DFT results

Compound, Space group, Case, expt., Theory, Remark, Result
Hf4Se4Te3S, P3m1, "sheet, 1 layer", -, PBE+D3(BJ), -, mean nearest-neighbour (NN) spacing 2.673 angstrom; out-of-plane distance between the outermost atoms 3.430 angstrom; unit cell dimension a 7.545 angstrom
ferroelectric LN, R3c, "(11-20)-oriented surface, 7.8 Å thick layer", LiNbO3 (R3c): electron affinity = 1.5 eV, HSE06@PBE, -, CBM depth below vacuum 3.44 eV
trigonal Cd3SSeTe, P3m1, "neutral Vac(S), 24-atom supercell, elemental reference states", -, r²SCAN, -, formation energy 3.08 eV
orthorhombic Zn2Mg2SiGeO8, Imm2, -, -, GGA-PBE, -, CBM effective mass 0.29 m_e
NiRu3GeSi, Pmn21, -, -, GGA-PBE, doubtful: it includes the strain energy of another functional's geometry, ΔE_mix vs. Pmn21 Ni4GeSi and Pmn21 Ru4GeSi 35.67 meV per atom
Fe2C, Pnnm, "(001) surface, 5.6 Å film", -, GGA-PBE, -, WF 4.15 eV
trigonal Al2NP, P3m1, "(11-20)-oriented surface, 5.2 Å thick layer", -, GGA-PBE, -, CBM depth below vacuum 3.96 eV
monoclinic In5P2AsSb2, Cm, "neutral Vac(P) (site 2 of 2), 30-atom supercell, elemental reference states", -, GGA-PBEsol, doubtful, formation energy 2.19 eV
tetragonal Fe-Pt-Ni compound Fe2PtNi9, P4/mmm, -, -, MACE-MPA-0 (machine-learned potential), -, bulk modulus B0 212 GPa
zinc-blende aluminium phosphide, F-43m, "(110)-oriented surface, 17.4 Å thick layer", bulk AlP (F-43m): smallest direct gap = 3.62 eV (experimental value from Madelung's handbook), PBE0@PBE, -, calculated minimum direct band gap 2.938 eV
orthorhombic Cu2GaAlO4 (copper gallium aluminum oxide), Pnnm, "(001)-oriented surface, 5.8 Å thick layer", -, GGA-PBE, -, CBM depth below vacuum 3.78 eV
PtPdSe2S2, P-1, "neutral Se-on-Pt antisite (site 2 of 2), 24-atom cell", -, rev-vdW-DF2, -, average outward relaxation of the first-neighbor shell around the defect 0.198 angstrom; maximum displacement of a host atom from its unrelaxed position 0.254 angstrom